{"compound": "pyrite-type SiO2", "space_group": "Pa-3", "method": "DFT-LDA", "B0 [GPa]": 341, "expt.": "SiO2 (rutile type, P42/mnm): bulk modulus = 313 GPa (single crystal, single-crystal XRD compression)"}
{"compound": "GaAl4N5", "space_group": "I-4, No. 82", "system": "under uniaxial strain of +3% in the [110] direction, other dimensions fixed", "method": "PET-OMat-S (machine-learned potential)", "E_strained − E_unstrained [meV atom⁻¹]": 10.29, "uniaxial stress (+ tensile, − compressive) [GPa]": 9.859}